Computed values

[WC] Pt2HfSr in P4/mmm, No. 123: calculated E_gap = 0.0 eV
[r2SCAN+SOC] AuW5 in Cmmm, No. 65: calculated E_gap = 0.0 eV
[rVV10] PdTlRbF3Br in Pm, No. 6: calculated E_gap = 1.2 eV
[DFT-PBEsol] Al4InSb5 in Imm2, No. 44: calculated E_gap = 1.0 eV
[DFT-HSE06] Ag2CaBaAs2 in P-3m1, No. 164, -2% biaxial strain in the (11-20) plane: calculated E_gap = 0.5 eV
[DFT-PBEsol] Hg5MgS2Te4 in P3m1, No. 156: calculated E_gap = 0.0 eV
[DFT-PBEsol] WNb5C3 in P3m1, No. 156: calculated E_gap = 0.0 eV
[DFT-r2SCAN] elpasolite AlKCs2F6: calculated E_gap = 8.0 eV
[GW (G0W0 from HSE06)] Ca2KRbAs2 in P4mm, No. 99, on the lattice of RbKCa2P2: calculated E_gap = 2.7 eV
[DFT-HSE06] Zn3La2Ca in P4/mmm, No. 123: calculated E_gap = 0.0 eV
[DFT-HSE06] Cd5HgS3Se3 in P3m1, No. 156: calculated E_gap = 1.2 eV
[DFT-PBEsol] Zr2N2O in I4/mmm, No. 139: calculated E_gap = 1.5 eV
[DFT-r2SCAN] Ac2ZnO4 in I4/mmm, No. 139: calculated E_gap = 1.3 eV
[LAK] InB4N5 in I-4m2, No. 119: calculated E_gap = 2.1 eV
[DFT-HSE06] SnZnPb2Te4 in R3m, No. 160: calculated E_gap = 0.0 eV
[PBEsol+DMFT] NaLuRuH6 in F-43m: calculated E_gap = 2.8 eV
[rSCAN] Ti2Zr2GeSi in P4mm, No. 99: calculated E_gap = 0.0 eV
[DD-PBE0+SOC] Au3AgLi4S4 in C2/m, No. 12: calculated E_gap = 2.2 eV
[HSEsol] TaKO3 in Pm-3m, No. 221, +3.6% shear strain between [001] and [110]: calculated E_gap = 3.5 eV; vs measured: unstrained TaKO3 (perovskite, Pm-3m): band gap 3.6 eV
[r2SCAN+D3(BJ)-ATM] V3TaZn6O16 in Cm, No. 8: calculated E_gap = 3.2 eV
[DFT-HSE06] zinc-blende BeTe, +0.75% shear strain between [110] and [001]: calculated E_gap = 2.6 eV; vs measured: unstrained BeTe (F-43m): band gap 2.8 eV (indirect)
[HSE12s] W2P in I4/mcm, No. 140: calculated E_gap = 0.0 eV
[DFT-HSE06] ε-Fe, +1.5% biaxial strain in the (11-20) plane: calculated E_gap = 0.0 eV; vs measured: unstrained Fe (Im-3m): band gap 0 eV (a metal, no gap)
[r2SCAN-L] GaIn3Se3S in Cm, No. 8, +0.5% uniaxial strain along [001]: calculated E_gap = 0.9 eV
[DFT (LDA)] VNbC in P21/m, No. 11: calculated E_gap = 0.0 eV
[DFT-HSE06] La2S2Po in C2/m, No. 12: calculated E_gap = 2.3 eV
[mBEEF] K2NiF4-type TiSr2O4, +4.5% shear strain between [100] and [001]: calculated E_gap = 2.5 eV; vs measured: TiSr2O4 (I4/mmm): optical gap 3.46 eV (from a Tauc plot for an indirect gap, at an unstated temperature, by diffuse reflectance, on a powder)
[DFT-HSE06] Ag3PdTi4 in P4/mmm, No. 123: calculated E_gap = 0.0 eV
[HSE12s] La4SnGe3 in Cm, -2% biaxial strain in the (010) plane: calculated E_gap = 0.0 eV
[DFT (LDA)] KCuSe in P63/mmc: calculated E_gap = 0.3 eV
[r2SCAN-L] LaZnSi in P-6m2, +3% biaxial strain in the (0001) plane, other dimensions held: calculated E_gap = 0.0 eV
[DFT-HSE06] TiLuSbO6 in P312, No. 149, on the lattice of LuHfSbO6: calculated E_gap = 4.1 eV